Simulation summary

compound	space group	system	method	remark	result	expt.
delafossite silver aluminate	R3̄m, #166	+0.8% biaxial strain in the (10-10) plane	hybrid DFT (HSE06)	doubtful: the k-points may have missed a band edge, or a crossing of bands	computed smallest direct gap 4.374 eV	-
LaYRu₂Co₂B₄	C222, #21	+1.5% uniaxial strain along [100]	DFT (r2SCAN)	-	volume 14 Å³/atom	-
CsPbBr3	I4/mcm	-	PET-OMAD-S (machine-learned potential)	-	volume 39 Å³/atom	CsPbBr3 (Pnma): volume = 39.66 Å³/atom (293 K, diffraction)
L12 NbRh₃	-	+1.5% biaxial strain in the (110) plane	hybrid DFT (HSE06)	-	computed band gap 0.0 eV	-
Cl3F	Cmc21	-	TASK	-	computed band gap 3.5 eV	-
AgGeSeS₂	C2/m, #12	+1.5% biaxial strain in the (001) plane	HSE12s	-	density of states within about 0.2 eV of the Fermi level 0.529 states/eV per atom	-
Au₅In	P6̄2m, #189	-	SevenNet-0 (machine-learned potential)	doubtful: it relaxed to a cell whose proportions differ from the given one's by over 8%	bulk modulus 115 GPa	-
MgZn₅	P6̄m2, #187	-	hybrid DFT (HSE06)	-	volume 16 Å³/atom	-
In2GaAlSb4	Amm2	-	PET-OMAD-S (machine-learned potential)	-	formation energy -0.1 eV/atom	-
Zn2HgAsI3	Pm	+0.8% biaxial strain in the (010) plane	PET-OMAD-S (machine-learned potential)	-	volume 34 Å³/atom	-
SrCaBi2O6	R3	-1.5% biaxial strain in the (10-10) plane	DFT-PBEsol	-	energy relative to the unstrained cell 2.850 meV/atom; mean in-plane stress, positive in tension -2.039 GPa	-
BaVNiP₂	I4̄m2, #119	+1.6% biaxial strain in the (110) plane	optB88-vdW	-	density of states within about 0.2 eV of the Fermi level 0.436 states/eV per atom; spin polarisation near the Fermi level 53.80 %; largest spin moment on one atom 0.973 μB	-
Ag₂HSeI	P2₁/m, #11	-	HISS	-	computed band gap 2.0 eV	-
Zr₅C₂N₃	P6̄m2, #187	-	DFT (r2SCAN)	-	formation energy -1.1 eV/atom	-
Zr₄CN	Cmmm, #65	+2% biaxial strain in the (010) plane	PET-OMAD-S (machine-learned potential)	without LO-TO splitting	highest zone-center phonon frequency 594 cm-1	-
Mo₄Pt₃Rh	Cmm2, #35	-	hybrid DFT (HSE06)	doubtful: it includes the strain energy of another functional's geometry	formation energy -0.4 eV/atom	-